According to PBEsol+DMFT at 600 K, tetragonal Ba₂RuO₃(BO₃) (#100) (double counting: following, kelvin: 600) has a smaller of the magnetic-ion shares of the valence and conduction band edge states in DMFT, taken as 0 when no gap exists or a wide band sets it of 0.0 %. At the r2SCANh level, CoOF (Pmn21) shows a formation energy of -1.80 eV/atom. Experimentally, Li2SiF6 (hexagonal, P321) has a density of 2.8 g/cm³. According to DFT (r2SCAN), trigonal Li₂SiF₆ (#162) has a crystal density of 3.20 g/cm^3, a decomposition energy ΔE_d (compound minus competing phases) of 29 meV atom⁻¹ and a cohesive energy (E_coh) of 4.81 eV/atom. When YCrO4 (I41/amd) is measured, the volume is 13.17 Å³/atom (diffraction). According to DFT-PBE, tetragonal YCrO₄ (#141) has a volume per atom of 13.4 A^3/atom. According to DFT (r2SCAN), MgPt (Pm-3m) has a volume per atom of 15.4 A^3/atom. At the DFT (r2SCAN) level, trigonal Tl₂MoO₄ shows a formation energy of -1.67 eV/atom. According to r2SCAN+rVV10, triclinic PbPt₂I₆ (#2) has a crystal density of 6.92 g/cm^3 and a cohesive energy (E_coh) of 2.93 eV/atom. According to DFT (r2SCAN), tetragonal ThRhGe (#109) has a formation energy of -0.98 eV/atom.